crystal  space group  system  theory  remark  result  measured
moncheite (PtTe2)  -  -  DFT (LDA)  without LO-TO splitting  maximum zone-center phonon frequency (no LO-TO splitting) 173 cm^-1  -
orthorhombic CrB  -  under uniaxial strain of +2% in the [010] direction  DFT-r2SCAN  -  V/N 8.3 Å^3/atom  unstrained CrB (Cmcm): volume 8.55 Å³/atom (diffraction)
MnFe4Co5  P2/m  -  DFT-PBEsol  doubtful  calculated E_gap 0.00 eV  -
Rh2Al5  P6_3/mmc  (10-10) biaxial strain, ε = +1.5%  DFT-PBE  -  electronic density of states near the Fermi level (within about 0.4 eV) 0.179 states/eV per atom  -
In2B4N3P3  Cm  -  DFT-PBEsol  -  V/N 11.7 Å^3/atom  -
ZnO  P42/mnm  -  r2SCAN+rVV10  -  calculated minimum direct energy gap 1.126 eV  ZnO (P63mc): band gap 3.37 eV (300 K)
ZrNbCN  P4/mmm  -  PET-MAD-S 1.6 (machine-learned potential)  -  ΔE_f -1.18 eV atom⁻¹  -
C  Fd-3m  -3% uniaxial strain along [001], other dimensions held  DFT-PBE  -  calculated E_gap 3.42 eV  unstrained C (diamond, Fd-3m): band gap 5.4 eV (298 K)